First-principles data

crystal & symmetry & functional & remark & result & measured \\
\hline
MnPdO$_4$ & Fdd2 & r²SCAN & - & maximum atomic magnetic moment μ$_{max}$ 2.39 Bohr magnetons; μ$_{0M}$ 0.00 T; energy of the lowest non-ferromagnetic order relative to the ferromagnetic state -25.6 meV per magnetic atom & - \\
ScMo2O6 & P21/c & r²SCAN & without scattering by electrons & phononic thermal conductivity κ$_{ph}$ parallel to the crystallographic a axis at room temperature from the BTE at the r2SCAN level 10.71 W/m·K; lattice thermal conductivity along the b axis at room temperature (BTE, r2SCAN) 11.16 W/m·K; lattice thermal conductivity along the c axis at room temperature (BTE, r2SCAN) 12.50 W/m·K; κ$_L$ (avg., isotopically pure, 300 K, r2SCAN-BTE) 11.68 W/m·K; κ$_L$ along the highest-κ direction at room temperature (r2SCAN, BTE) 12.84 W/m·K & - \\
(101) Ag$_2$CdGeTe$_4$ surface & I$\bar{4}$ & r²SCAN & - & surface energy per unit area 0.26 J m-2 & - \\
SrTi$_2$O$_5$ & Cmcm & r²SCAN & - & bulk modulus B 148 GPa & - \\
rubidium hexachlorotechnetate (Rb$_2$TcCl$_6$) & Fm$\bar{3}$m & r2SCAN+rVV10 & - & ΔH$_f$ -1.75 eV/atom & - \\
Ruddlesden–Popper Sr$_3$Ti$_2$O$_7$ & - & r2SCAN+rVV10 & - & volume 12.8 Å³/atom & volume = 12.92 Å³/atom (diffraction) \\
Ni$_2$Mo$_3$O$_8$ & P6$_3$mc & HSE06, on the structure from r2SCAN+U, of the electrons alone, at long wavelengths & - & Δn 0.460; optical refractive index 2.434 & - \\
(001) double perovskite Sr$_2$GdRuO$_6$ surface & - & r²SCAN & - & surface energy per unit area 1.14 J m-2 & - \\
La$_8$Ge$_5$S & I$\bar{4}$ & r²SCAN & - & ΔH$_f$ -1.13 eV/atom & - \\
(113) MgPd$_5$Te surface & P4/mmm & GGA-PBEsol & - & surface energy per unit area 1.33 J m-2 & - \\
MgZrN$_2$ & I4$_1$/amd & r²SCAN & - & shear modulus μ 143 GPa; Young's modulus 345 GPa & - \\
La4TaN5 & I4 & r²SCAN & - & polarization contrast in reflectance at 555 nm 3 points & - \\
(211) YAlGeO$_5$ surface & Pbam & r²SCAN & - & surface energy per unit area 1.53 J m-2 & - \\
Sc$_{11}$Rh$_4$In$_9$ & Cmmm & r2SCAN+rVV10 & the magnetic order is undecided & maximum atomic magnetic moment μ$_{max}$ 0.29 Bohr magnetons; μ$_{0M}$ 0.02 T; magnitude of the spin polarisation P at the Fermi energy 1 %; energy of the lowest non-ferromagnetic order relative to the ferromagnetic state 1 meV per magnetic atom & - \\
CdZn$_2$Te$_3$ & Cc & r2SCAN+rVV10 & - & volume 30.2 Å³/atom & - \\
Mg2Ga5 & I4/mmm & r²SCAN & - & computed VBM–CBM gap 0.00 eV & - \\